Computed values

r2SCAN meta-GGA gives Mg4ZnS5 in R-3m an electron effective mass m* of 0.38 m0.
DFT (PBEsol) gives cubic Cd2Ge in Fm-3m, no. 225 a bulk modulus B of 56 GPa.
DFT (PBEsol) predicts that orthorhombic RuNiCu2Al4 in Pmmm, no. 47 has a bulk modulus B of 162 GPa.
When Mg3BN3 (P63/mmc) is measured, the volume is 12.46 Å³/atom (diffraction). r2SCAN meta-GGA predicts that tetragonal magnesium boron nitride in P4/mmm, no. 123 has an average volume per atom of 10.7 Å³ per atom.
DFT (PBEsol) gives DyIrSi3 in I4mm a unit cell dimension a of 4.137 Å, a unit-cell edge length c of 9.798 Å, a crystallographic density D_x of 8.692 g cm⁻³, a mean nearest-neighbour distance of 2.474 Å, a shortest bond length from Ir to its first coordination sphere of 2.318 Å and a maximum first-shell bond length around iridium of 2.347 Å.
r2SCAN meta-GGA predicts that orthorhombic TaRh2 in Cmcm, no. 63 has a calculated band gap E_g of 0.00 eV.
PET-OMat-S (machine-learned potential) gives tetragonal GePb2C2Sn in I-4m2, no. 119 (remark: doubtful: the cell is unstable against strain in DFT) a C11 of 91.11 GPa, a C12 of 34.19 GPa, a C13 of 52.51 GPa, a C33 of 82.36 GPa and a C44 of -9.37 GPa.
DFT (PBEsol) predicts that cubic LuZrF6 in Fm-3m, no. 225 has a D(E) averaged from about 0.2 eV below to about 0.2 eV above E_F of 1.008 states/eV per atom, a C11 of 236.2 GPa, a C12 of 12.36 GPa, a C44 of -1.25 GPa, a VRH shear modulus G of 26.65 GPa and a VRH Young's modulus of 72.55 GPa.
DFT (PBEsol) gives rhombohedral Ba2LaTaS6 in R-3, no. 148 (remark: doubtful: the cell is unstable against strain in DFT) a C11 of 101.8 GPa, a C12 of 62.59 GPa, a C13 of 40.32 GPa, a C33 of 77.00 GPa and a C44 of 2.64 GPa.
r2SCAN meta-GGA predicts that PtZnGa in P-62m has a crystallographic density D_x of 11.94 g cm⁻³, a mean nearest-neighbour distance of 2.592 Å, a unit cell dimension a of 7.016 Å, a unit-cell edge length c of 3.233 Å and a Pt-site bond length averaged over the 11 nearest neighbours of 2.746 Å.
PBEsol+DMFT gives rhombohedral Ti2Ag2C in R-3m, no. 166 a largest lasting magnetic moment of any d shell in the paramagnetic regime of 0.066 Bohr magnetons, a maximum instantaneous local moment of a d shell of 1.572 Bohr magnetons and a quasiparticle mass renormalization of 1.111.
BLYP gives β-mercury sulfide in F-43m, no. 216 (uniaxial strain ε = -0.5% along [001]) a lowest Γ-point phonon frequency excluding acoustic modes (imaginary reported as negative) of 133.5 cm-1.
r2SCAN meta-GGA gives Ti3Fe in Immm (remark: without LO-TO splitting) a highest phonon wavenumber at q = 0 (without LO–TO splitting) of 288 cm-1.
DFT-LDA gives cubic SrCaRuH6 in F-43m, no. 216 a polycrystalline transverse sound velocity of 3.067 km/s and a Debye temperature (elastic) of 460.9 K.
DFT (PBEsol) gives tetragonal Ru2CuZn in P4mm, no. 99 a Debye temperature (elastic) of 450.1 K.
r2SCAN meta-GGA predicts that tetragonal Ca2SnGeAs4 in I-4, no. 82 has a hole conductivity effective mass (directional harmonic mean) of 0.323 m0.
vdW-DF2 gives monoclinic Nb5Ge in P2/m, no. 10 a D(E) averaged from about 0.4 eV below to about 0.4 eV above E_F of 0.938 states/eV per atom.
r2SCAN meta-GGA gives monoclinic CoPtCu10 in C2/m, no. 12 (under 3 GPa) a net magnetic moment μ of 0.15 Bohr magnetons per atom.
HSE06 hybrid DFT gives rhombohedral CaAg4P2 in R-3m, no. 166 a calculated band gap E_g of 0.00 eV.
LAK gives Zr3S4Te2 in P3m1 (-1% biaxial strain in the (0001) plane) a D(E) averaged from about 0.2 eV below to about 0.2 eV above E_F of 0.218 states/eV per atom.
mTASK predicts that WP2 in Cmc21 (-1% biaxial strain in the (100) plane) has a D(E) averaged from about 0.2 eV below to about 0.2 eV above E_F of 0.158 states/eV per atom.
DFT (PBEsol) gives cubic NaAu3ZrSe4 in P-43m, no. 215 an isotropic aggregate V_P of 2.929 km/s, a polycrystalline transverse sound velocity of 1.296 km/s and a Debye temperature (elastic) of 146.8 K.
PET-OMAD-S (machine-learned potential) predicts that orthorhombic Ga5As4Sb in Imm2, no. 44 has a Debye temperature (elastic) of 298.2 K.
HSE06 hybrid DFT gives monoclinic MgCdSnSe3 in Cm, no. 8 a calculated band gap E_g of 0.63 eV.